| Compound | Space group | Case | Method | Remark | Result | measured |
|---|---|---|---|---|---|---|
| Ni3ZnO4 | Pm-3m, cubic | temperature: 300, grain: 20 | r²SCAN+U | - | four-phonon scattering fraction for heat-carrying modes at 300 K from the Boltzmann transport equation with r2SCAN+U 7.6 %; phonon mean free path at 50% cumulative lattice thermal conductivity at 300 K (BTE, r2SCAN+U) 280.2 nm | - |
| Ti5RhSb3 | P63/mcm | - | GGA-PBEsol | - | G 51 GPa; Young's modulus (Y) 136 GPa | - |
| HfSBr | R3m, rhombohedral | - | r²SCAN+rVV10 | - | density ρ 6.93 g/cm^3; E_compound − E_competing phases 156 meV atom⁻¹; cohesive energy of the solid 5.28 eV per atom; density of states at the Fermi level 0.48 per eV per atom | - |
| ZnCd2Hg2Te5 | I-4m2, tetragonal | - | HSE | - | computed direct band gap 0.88 eV | - |
| Sn3Al2F12 | R3c, rhombohedral | - | r²SCAN | - | computed energy band gap 3.8 eV | - |
| RuLa2N3(100) | C2/c, monoclinic | - | r²SCAN+rVV10 | - | work function φ 3.1 eV | - |
| ZnCN2 | I-4m2, tetragonal | - | B3LYP | - | computed energy band gap 4.5 eV | ZnCN2 (I-42d): band gap = 4.32 eV (indirect gap) |
| SnZrO4 | P-421m, tetragonal | - | r²SCAN | - | formation energy -2.7 eV per atom | - |
| AuRb2As | Cmcm, orthorhombic | - | r²SCAN+rVV10 | - | formation energy -0.6 eV per atom | - |
| Ba3GaN3 | P21/c | - | HSEsol | - | computed direct band gap 2.35 eV; density ρ 6.47 g/cm^3; E_compound − E_competing phases 46 meV atom⁻¹ | - |
| Nb12Ta6Bi4O13 | P4/mmm, tetragonal | - | r²SCAN | - | volume per atom 16 Å³ per atom | - |
| Zn3Co | P-6m2, hexagonal | - | r²SCAN | the magnetic order is undecided | highest magnetic moment on any atom 1.61 Bohr magnetons; saturation magnetization 0.00 T; Fermi-level spin polarization magnitude 0.00 %; lowest energy among non-FM spin configurations, referenced to FM -1 meV per magnetic atom | - |
| GeV2O7 | C2/c, monoclinic | - | r²SCAN+U | - | formation energy -2.1 eV per atom | - |
| TeSe | P3121, trigonal | - | r²SCANh | - | computed energy band gap 1.4 eV | Se0.5Te0.5 (alloy, P3121): optical gap = 0.75 eV (approximate, nominal composition, optical absorption) |
| Nb2Al2O7 | C2/m, monoclinic | - | HSE | - | magnetization M 0.0 μB per atom | - |
| Cs2YReN4 | Pmn21 | - | DD-r²SCANH with spin-orbit coupling | - | computed energy band gap 3.6 eV | - |
| Al2CuAsSe2(001) | I-4m2, tetragonal | - | r²SCAN | - | E_vac − E_VBM 4.9 eV | - |
| Mg4VS5 | I4/m | temperature: 300, grain: 20 | Boltzmann equation in r²SCAN+rVV10 | - | mean relative phonon linewidth at 300 K (BTE, r2SCAN) 1.06 %; fraction of the phonon thermal conductivity carried by interband tunneling at 300 K (r2SCAN BTE) 3.88 % | - |
| CdMgCs2Br6(100) | Fm-3m, cubic | - | r²SCAN+rVV10 | - | γ_surf 0.3 J m-2 | - |
| AuZnCuSiTe4 | I-4, tetragonal | temperature: 300 | r²SCAN | - | r2SCAN-BTE phonon thermal conductivity at 300 K, maximised over all directions 1.14 W/(m·K); isotope-pure κph at T = 300 K, averaged over directions (BTE, r2SCAN) 1.06 W/(m·K); relative weight of four-phonon processes in the scattering of heat-conducting phonons at 300 K (r2SCAN Boltzmann transport) 20.8 %; Λ at κ_cum/κL = 0.5 (r2SCAN phonon BTE, 300 K) 30.3 nm; κL along a at 300 K (BTE, r2SCAN) 1.14 W/(m·K); lattice thermal conductivity along the b axis at 300 K (BTE, r2SCAN) 1.14 W/(m·K) | - |
| LiSb2S4 | Fd-3m, cubic | - | r²SCAN+rVV10 | - | transport spin polarisation Pt (negative for minority spin) 0.00 %; root mean square Fermi velocity 2.33 10⁵ m/s; minimum plasma frequency over all directions 2.34 eV; ρλ 22.7 10⁻¹⁶ Ω m²; ρλ along the best axis 22.7 10⁻¹⁶ Ω m²; (ρλ)_max (worst axis) 22.7 10⁻¹⁶ Ω m² | - |
| AuCu2AgDy4Sr4Te6Se6 | Pm, monoclinic | - | HSE | 4f levels left out | computed energy band gap 1.1 eV | - |
| Al3Be4Ag2NaO10 | R-3m, rhombohedral | - | r²SCAN | - | bulk modulus K 185 GPa | - |
| TiNaOF3 | Cmc21, orthorhombic | - | r²SCANh | - | computed direct band gap 3.83 eV; density ρ 3.01 g/cm^3; E_compound − E_competing phases 44 meV atom⁻¹ | - |